First-principles data

1. trigonal BiZnCsF6 [P312], (10-10) biaxial strain, ε = -1.5%: DFT-PBEsol (remark: without LO-TO splitting) highest zone-center phonon 429 cm⁻¹
2. monoclinic CuYS2 [P2/m]: r2SCAN+D3(BJ) electron effective mass 0.46 electron masses
3. tetragonal CuAuLa2 [P4/mmm]: DFT-HSE06 lowest optical phonon at the zone centre (negative if imaginary) 62.47 cm⁻¹
4. rhombohedral ordered In0.5Ga0.5P [R3m]: DFT-PBEsol calculated smallest direct gap 0.741 eV; vs expt.: In0.5Ga0.5P (alloy, F-43m): band gap 1.9 eV (295 K)
5. rhombohedral MgBa4Te5 [R-3m]: DFT-HSE06 (remark: without LO-TO splitting) highest zone-center phonon 200 cm⁻¹
6. cubic AlLa3 [Pm-3m]: DFT (LDA) formation energy -0.20 eV per atom
7. trigonal ZrP2O6F2 [P-3m1], (0001) biaxial strain, ε = +3%: rVV10 calculated band gap 3.68 eV
8. tetragonal PdMoTi2 [P4/mmm]: AM05 calculated band gap 0.00 eV